Simulation summary

DFT-r2SCAN gives Si$_{3}$Ge$_{6}$C (R3m) ([0001] axis strained uniaxially by -1%) an a-axis lattice constant of 3.832 Å, a c of 46.41 Å, a ρ$_{calc}$ of 4.492 g/cc, a mean nearest-neighbour distance of 2.265 Å, a shortest Ge–neighbor distance in the first coordination shell of 2.286 Å and a longest Ge bond length in the first coordination shell of 2.438 Å.

DFT-r2SCAN predicts that TaNb3Pt8 (Immm) has an a-axis lattice constant of 4.805 Å, a b-axis lattice constant of 8.428 Å, a c of 9.610 Å, a ρ$_{calc}$ of 17.24 g/cc and a mean nearest-neighbour distance of 2.745 Å.

HSE06+D3 gives Sn$_{2}$PtS$_{3}$Se$_{3}$ (P3m1) ([1-100] axis strained uniaxially by -0.5%) an a-axis lattice constant of 3.674 Å, a c of 17.78 Å, a ρ$_{calc}$ of 6.098 g/cc, a mean nearest-neighbour distance of 2.542 Å, a shortest Se–neighbor distance in the first coordination shell of 2.477 Å and a longest Se bond length in the first coordination shell of 2.664 Å.

DFT-r2SCAN predicts that HfZrInAl (P4mm) has an a-axis lattice constant of 3.054 Å, a c of 8.688 Å, a ρ$_{calc}$ of 8.433 g/cc and a mean nearest-neighbour distance of 2.969 Å.

DFT-r2SCAN gives Cs$_{2}$U$_{2}$O$_{7}$ (C2/m) (under biaxial strain of +1.5% in the (001) plane) an a-axis lattice constant of 14.79 Å, a b-axis lattice constant of 4.402 Å, a c of 7.469 Å, a ρ$_{calc}$ of 6.386 g/cc, a mean nearest-neighbour distance of 2.161 Å and a shortest O–neighbor distance in the first coordination shell of 1.844 Å.

When As2S3 (P21/c) is measured, a = 4.22, b = 9.57, c = 11.46 Å (monoclinic layered orpiment, powder XRD, on the paper's own axes) and the density is 3.49 g/cm³ (orpiment, specific gravity). r²SCAN+D3(BJ) gives orpiment (As$_{2}$S$_{3}$) (P2$_{1}$/c) an a-axis lattice constant of 4.280 Å, a b-axis lattice constant of 9.608 Å, a c of 12.17 Å, a ρ$_{calc}$ of 3.475 g/cc, a mean nearest-neighbour distance of 2.265 Å and a lattice parameter β (conventional cell) of 110.1 degrees.

DFT-r2SCAN predicts that Sc$_{3}$GeN (Pm-3m) (3 GPa) has an a-axis lattice constant of 4.314 Å, a ρ$_{calc}$ of 4.582 g/cc, a mean nearest-neighbour distance of 2.336 Å, a shortest Sc–neighbor distance in the first coordination shell of 2.157 Å, a longest Sc bond length in the first coordination shell of 2.157 Å and a relative volume variation of -2.318 %.

DFT-r2SCAN gives U$_{2}$W (I4/mmm) an a-axis lattice constant of 3.423 Å, a c of 9.666 Å, a ρ$_{calc}$ of 19.35 g/cc and a mean nearest-neighbour distance of 2.838 Å.

DFT-r2SCAN predicts that In4NSb3 (R3m) (at 3 GPa) has an a-axis lattice constant of 4.281 Å, a c of 42.94 Å, a ρ$_{calc}$ of 6.128 g/cc, a mean nearest-neighbour distance of 2.549 Å, a shortest Sb–neighbor distance in the first coordination shell of 2.718 Å and a longest Sb bond length in the first coordination shell of 2.806 Å.

When Mn2Ga2S5 (P-3m1) is measured, a = 3.72 Å (295 K, powder XRD). When Mn2Ga2S5 (trigonal, P-3m1) is measured, the density is 3.73 g/cm³. r²SCAN+rVV10 predicts that Mn2Ga2S5 (P-3m1) (spins ferromagnetic) has an a-axis lattice constant of 3.681 Å, a c of 15.26 Å, a ρ$_{calc}$ of 3.798 g/cc and a mean nearest-neighbour distance of 2.344 Å.

In experiments on Cr2N (P-31m), a = 4.8, c = 4.472 Å (N sites partially disordered) and the density is 6.51 g/cm³ (X-ray density). DFT-r2SCAN predicts that beta-Cr2N (P-31m) has an a-axis lattice constant of 4.741 Å, a c of 4.378 Å, a ρ$_{calc}$ of 6.898 g/cc and a mean nearest-neighbour distance of 1.907 Å.

DFT-r2SCAN predicts that Nb$_{3}$W$_{5}$ (Im-3m) has an a-axis lattice constant of 6.422 Å, a ρ$_{calc}$ of 15.02 g/cc, a mean nearest-neighbour distance of 2.781 Å, a shortest W–neighbor distance in the first coordination shell of 2.781 Å and a longest W bond length in the first coordination shell of 2.781 Å.

DFT-r2SCAN predicts that MoNiB2 (Pnma) has an a-axis lattice constant of 5.289 Å, a b-axis lattice constant of 3.112 Å, a c of 8.981 Å, a ρ$_{calc}$ of 7.920 g/cc and a mean nearest-neighbour distance of 1.971 Å.

DFT-r2SCAN gives Mg$_{6}$RhPt$_{5}$ (Cmmm) ([010] axis strained uniaxially by -3%) an a-axis lattice constant of 4.276 Å, a b-axis lattice constant of 12.60 Å, a c of 6.775 Å, a ρ$_{calc}$ of 11.14 g/cc, a mean nearest-neighbour distance of 2.686 Å and a shortest Mg–neighbor distance in the first coordination shell of 2.676 Å.

DFT-r2SCAN gives Mn$_{2}$CoPt$_{2}$Ni$_{3}$ (Amm2) an a-axis lattice constant of 3.730 Å, a b-axis lattice constant of 7.453 Å, a c of 7.355 Å, a ρ$_{calc}$ of 11.94 g/cc and a mean nearest-neighbour distance of 2.541 Å.

When Nb2Co7 (C2/m) is measured, a = 4.587, b = 8.151, c = 6.222 Å (synchrotron powder X-ray diffraction, on the paper's own axes). DFT-PBEsol predicts that Nb$_{2}$Co$_{7}$ (C2/m) (under biaxial strain of -0.8% in the (100) plane) has an a-axis lattice constant of 4.536 Å, a b-axis lattice constant of 7.896 Å, a c of 6.022 Å, a ρ$_{calc}$ of 9.572 g/cc, a mean nearest-neighbour distance of 2.374 Å and a shortest Co–neighbor distance in the first coordination shell of 2.268 Å.